When Mg1 O6 V2 (C2/m) is measured, the volume is 11.28 Å³/atom (diffraction). LDA predicts that Mg1 O6 V2 in C2/m has a volume per atom of 10 Å³ per atom.
PBE predicts that L10 AgAu in P4/mmm has a volume per atom of 18 Å³ per atom.
PBEsol gives ordered Ga0.5Al0.5Sb in Pmc21 a volume per atom of 29 Å³ per atom.
MACE-MPA-0 (machine-learned potential) gives Ag1 Cl4 Cs3 in Pm-3m a volume per atom of 39 Å³ per atom.
r²SCAN predicts that Sn2PbSi in R3m has a volume per atom of 33 Å³ per atom.
PBE predicts that CdMgZn3O5 in Cm has a volume per atom of 13 Å³ per atom.
When ScN (Fm-3m) is measured, the volume is 10.94 Å³/atom (diffraction). PBEsol gives h-ScN in P63/mmc a volume per atom of 13 Å³ per atom.
Experimentally, Ni (Fm-3m) has a volume of 10.94 Å³/atom (293 K, diffraction). PBE predicts that Ni in Fm-3m has a volume per atom of 11 Å³ per atom.